Calculated properties

Q: What does WC give for monoclinic Cu2B2STe3 (C2)?
A: The computed band gap Eg is 0.8 eV.

Q: What does revTPSS give for tetragonal Zr4RuPd (P4/mmm)?
A: The computed band gap Eg is 0.0 eV.

Task: estimate the HSE06 result for cubic BaCaZnMg (F-43m).
Answer: computed band gap Eg 0.0 eV

Task: estimate the r2SCAN-L result for TiMoNiAu (P4mm).
Answer: computed band gap Eg 0.0 eV

Task: estimate the HSE06 result for AuAlS2 (R-3m) (+1% biaxial strain in the (0001) plane).
Answer: computed band gap Eg 2.5 eV

Task: estimate the HSE06 result for orthorhombic Ag2HgGeSe2Te2 (Fmm2).
Answer: computed band gap Eg 0.4 eV

Q: What does LC-ωPBE give for monoclinic B5P2AsBi2 (C2) (at a pressure of 20 GPa)?
A: The computed band gap Eg is 5.7 eV.

Task: estimate the DD-PBE0 result for trigonal Cd2Mg4S3Se3 (P3m1).
Answer: computed band gap Eg 2.9 eV

Q: What does HSE06 give for cubic Sr6HfO8 (Fm-3m)?
A: The computed band gap Eg is 5.1 eV.

As measured, unstrained MoP (P-6m2) has a band gap of 0 eV (a metal, no gap).
Q: What does HSE06 give for hexagonal MoP (under biaxial strain of +3% in the (11-20) plane, other dimensions fixed)?
A: The computed band gap Eg is 0.0 eV.

Task: estimate the r2SCAN result for monoclinic Mg3ZnSeTe3 (Cm) (-1.5% (100) biaxial strain).
Answer: computed band gap Eg 2.2 eV

Task: estimate the TASK result for Pb2CdSnTe4 (R3m) (-1% uniaxial strain along [0001]).
Answer: computed band gap Eg 0.7 eV